DFT results

At the PBEsol level, Cr4MoN3 (chromium molybdenum nitride) (space group No. 194) (remark: not the ground state; doubtful) shows a computed energy gap of 0.00 eV.
According to PBEsol, CoPdN3 (cobalt palladium nitride) (space group No. 161) (lattice fixed to that of CoPdO3) has a computed energy gap of 0.00 eV.
At the N12-SX level, ZrSn2S6 (zirconium tin sulfide) (space group No. 164) shows a computed energy gap of 1.95 eV.
According to PBEsol+D3(BJ)-ATM, 1T-niobium ditelluride (uniaxial ε_[11-20] = -2.4%, ε⊥ = 0) has a computed energy gap of 0.00 eV. In the lab, unstrained NbTe2 (C2/m) shows a band gap of 0 eV (a metal, no gap).
At the r2SCANh level, SnNi4SiO8 (space group No. 216) (up-up-down-down magnetic structure) shows a computed energy gap of 2.95 eV.
At the HSE06 level, Zr6CrSb2 (zirconium chromium antimonide) (space group No. 189) shows a computed energy gap of 0.00 eV.
At the rev-vdW-DF2 level, Ge4Se3Te (space group No. 6) (-1.6% uniaxial strain parallel to [010]) shows a computed energy gap of 0.43 eV.
At the HSE06 level, IrF4 (iridium tetrafluoride) (space group No. 43) shows a computed energy gap of 1.76 eV.
According to HSE06, MgAl2Se4 (space group Ima2) (Ima2 order) has a computed energy gap of 2.50 eV.
According to GW (G0W0 from r2SCAN), AuYOS (space group No. 67) ((001) in-plane biaxial strain of +2%) has a computed energy gap of 1.04 eV.
According to HSE06, SnTiO3 (tin titanium oxide) (space group No. 38) (lattice fixed to that of GeTiO3) has a computed energy gap of 2.05 eV. In the lab, unstrained SnTiO3 (R-3) shows a band gap of 1.82 eV (powder, diffuse reflectance).
At the HSE03+SOC level, intermetallic Ag4Au5Zn (space group No. 10) (uniaxial ε_[100] = +1%, ε⊥ = 0) shows a computed energy gap of 0.00 eV.